We ran HSE on orthorhombic ordered GaSb0.2P0.8 (space group #44) and found that its theoretical least direct gap is 1.39 eV, its density is 4.51 g/cm³ and its energy above competing phases is 40 meV/atom.
When trigonal HgCs2S (space group #156) is calculated with r²SCAN+rVV10, the theoretical least direct gap is 1.49 eV.
We ran HSE on tetragonal Ga2BaCl4 (space group #123) and found that its theoretical least direct gap is 2.59 eV.
We ran optB86b-vdW on cubic RhSbTe (space group #198) and found that its theoretical least direct gap is 0.60 eV.
We ran HSE on tetragonal AcBa4SbTe4 (space group #139) and found that its theoretical least direct gap is 0.84 eV.
When monoclinic ordered Hf0.5Zr0.5S3 (space group #6) is calculated with HSE06+D3, the theoretical least direct gap is 1.97 eV, the density is 4.88 g/cm³ and the energy above competing phases is 0 meV/atom.
We ran HSE on chalcopyrite silver gallium ditelluride and found that its theoretical least direct gap is 1.19 eV, its density is 5.82 g/cm³ and its energy above competing phases is -62 meV/atom. Measurements on AgGaTe2 (I-42d) find a band gap of 1.32 eV and a density of 6.05 g/cm³ (chalcopyrite, X-ray).
We ran HSE on hexagonal Pb2CaCl6 (space group #189) and found that its theoretical least direct gap is 4.04 eV.
When orthorhombic AuRbO2 (space group #63) is calculated with HSE, the theoretical least direct gap is 3.76 eV.
We ran HSE on hexagonal SrRa2I6 (space group #189) and found that its theoretical least direct gap is 3.75 eV.
When vacancy-ordered double perovskite potassium hexabromopalladate is calculated with HSE, the theoretical least direct gap is 1.33 eV.
When orthorhombic NbTaBaO6 (space group #26) is calculated with GGA-PBEsol, the theoretical least direct gap is 3.28 eV.
We ran HSE on rhombohedral TaBa2SbO6 (space group #146) and found that its theoretical least direct gap is 3.85 eV.
When AgTmGe2Se4 (space group Cm) is calculated with HSE (remark: 4f levels left out), the theoretical least direct gap is 0.96 eV.
We ran HSE on orthorhombic RbP4N7 (space group #62) and found that its theoretical least direct gap is 5.37 eV.
When tetragonal ZnBa2N2 (space group #139) is calculated with HSE, the theoretical least direct gap is 1.28 eV and the theoretical band gap with spin-orbit coupling is 1.17 eV.
When GaBF4 (space group Pbcn) is calculated with HSE, the theoretical least direct gap is 6.33 eV.
When cubic rubidium auride (space group #221) is calculated with HSE, the theoretical least direct gap is 1.62 eV.
When tetragonal ZnSn4O8B2 (space group #81) is calculated with HSE, the theoretical least direct gap is 3.21 eV.
We ran r²SCAN+rVV10 on hexagonal strontium zinc oxysulfide (space group #186) and found that its theoretical least direct gap is 3.11 eV.
When orthorhombic AlNaK2As2 (space group #72) is calculated with HSE, the theoretical least direct gap is 2.17 eV.
We ran HSE on LiCa2Zn2P3 (space group P63/mmc) and found that its theoretical least direct gap is 1.65 eV, its density is 3.35 g/cm³ and its energy above competing phases is 17 meV/atom.
When Cs3GaWO6 (space group P-1) is calculated with HSE, the theoretical least direct gap is 4.99 eV.
We ran HSE on triclinic NaSnSO4F (space group #2) and found that its theoretical least direct gap is 4.80 eV.